With r2SCAN+rVV10, we obtain for MgZnSe2 [I-42d, #122] an atomic volume of 24.2 Å³/atom. Calculations on the random-alloy phase of Co2Fe0.25Hf0.75Al [Fm-3m, #225] with r2SCAN yield an atomic volume of 13.0 Å³/atom. In experiments on ZrVF6 (Fm-3m), the volume is 16.74 Å³/atom (diffraction). With r2SCAN+U, we obtain for ZrVF6 [Fm-3m, #225] an atomic volume of 17.0 Å³/atom. In experiments on Sb2Te2Se (R-3m), the volume is 30.32 Å³/atom (302 K, diffraction). With r2SCAN+rVV10, we obtain for tetradymite-type Sb2Te2Se [R-3m] an atomic volume of 31.1 Å³/atom.